- CdTiCl6, nanosheet, isotropic in-plane strain of +2.4%: HSE calculated energy gap 3.37 eV
- AgBiO2 [C2/m], +2.4% uniaxial strain along [001], other dimensions held: HSE06@PBE calculated energy gap 2.40 eV
- NbMo3 [C2/m, no. 12], chemically ordered, Immm: GGA-PBEsol calculated energy gap 0.00 eV
- Ga3Al4P7 [R3m, no. 160], R3m ordering, 29% unlike pairs: HSE calculated energy gap 2.18 eV
- HfSe2, nanosheet: GGA-PBEsol calculated energy gap 0.43 eV
- TiS2 [P-3m1, no. 164], ε_[1-100] = +2.4%, uniaxial: r2SCAN+rVV10 (remark: doubtful: the gap is so narrow that the bands may be crossed or inverted) calculated energy gap 0.12 eV; vs observed: unstrained TiS2 (C6, P-3m1): optical gap = 0.7 eV (298 K, Ti1+xS2, x near 0)
- WS3 [P-42_1m, no. 113]: GGA-PBE calculated energy gap 1.04 eV
- ordered In0.5Ga0.375Al0.125N [P-4, no. 81], (001) plane strained biaxially by +3%: HSE06@PBE calculated energy gap 1.52 eV
- cotunnite-type BaF2: HSE06@PBE calculated energy gap 9.35 eV; vs observed: BaF2 (Fm-3m): band gap = 10.6 eV
- MgCd2S2Se [P3m1, no. 156]: GW (G0W0 from PBE) calculated energy gap 1.93 eV
- GeS, sheet: GGA-PBEsol calculated energy gap 1.13 eV
- Ta2O5 [Pbam], +2.4% shear strain between [100] and [010]: HSE06@PBE calculated energy gap 4.81 eV; vs observed: unstrained Ta2O5 (phase not stated): band gap = 3.9 eV
- Pt2SSe3 [P3m1], +2.4% uniaxial strain along [11-20]: GGA-PBE calculated energy gap 0.00 eV
- TaO2Br [P4/mmm, no. 123]: HSE06@PBE calculated energy gap 3.01 eV
- YAl3O6 [C2/m, no. 12]: GW (G0W0 from PBEsol) calculated energy gap 6.83 eV
- Heusler ZnCo2Ge, in the FeCo2Ge lattice: r²SCAN calculated energy gap 0.00 eV
- In2AlP2Sb [I-4m2, no. 119], in the In2AlAs2Sb lattice: HSE calculated energy gap 0.55 eV
- ordered W0.75Mo0.25 [P2/m, no. 10], +1.5% [001]/[010] shear strain: GGA-PBE calculated energy gap 0.00 eV
- ordered Mg0.6Zn0.4O [R-3m, no. 166], under uniaxial strain of +3% in the [0001] direction, other dimensions fixed: GGA-PBE calculated energy gap 2.73 eV
- MgSn3O4 [P4mm]: rev-vdW-DF2 calculated energy gap 1.21 eV
- Cs2LiGaCl6 [P4/mmm, no. 123]: HSE calculated energy gap 1.89 eV
- 2H-WTe2, under uniaxial strain of +1.5% in the [1-100] direction, other dimensions fixed: GLLB-SC calculated energy gap 1.14 eV; vs observed: WTe2 (1T' monolayer, Pmn21): band gap = 0.06 eV (monolayer, film, ARPES)
- Cd2ZrSnO6 [P4/mmm, no. 123]: LDA calculated energy gap 0.00 eV
- KYSn2O6 [Amm2, no. 38]: HSEsol calculated energy gap 3.06 eV
- AgCuBr2 [R-3m, no. 166], in the AgCuCl2 lattice: GGA-PBE calculated energy gap 0.48 eV
- ordered CdS0.5Se0.25Te0.25 [Cm, no. 8]: HSE06@PBE calculated energy gap 1.18 eV
- MoNbTi2O8 [C2/m, no. 12], (010) plane strained biaxially by -3%: GGA-PBE calculated energy gap 0.00 eV
- MgGeO2 [Cmc2_1, no. 36], ε_[010] = +0.75%, uniaxial: rev-vdW-DF2 calculated energy gap 1.87 eV
- ZrO2 [P2_1/c, no. 14], in the TiO2 lattice: HSEsol calculated energy gap 5.78 eV; vs observed: unstrained ZrO2 (phase not stated): band gap = 5.8 eV
- ordered Mg0.75Zn0.25S [Pm-3m, no. 221], 6 GPa: HSE calculated energy gap 1.27 eV
- Cd2AsI, sheet, on the lattice of Cd2AsBr: HSE calculated energy gap 0.98 eV
- wurtzite Si0.5Ge0.5 [P6_3mc, no. 186], ε_[1-100] = -1.5%, uniaxial: GGA-PBEsol (remark: doubtful: the gap is so narrow that the bands may be crossed or inverted) calculated energy gap 0.11 eV; vs observed: Si0.5Ge0.5 (alloy, amorphous): optical gap = 1.43 eV (film, hydrogenated a-Si,Ge:H, about 50 at.% Ge, magnetron sputtered, Tauc plot)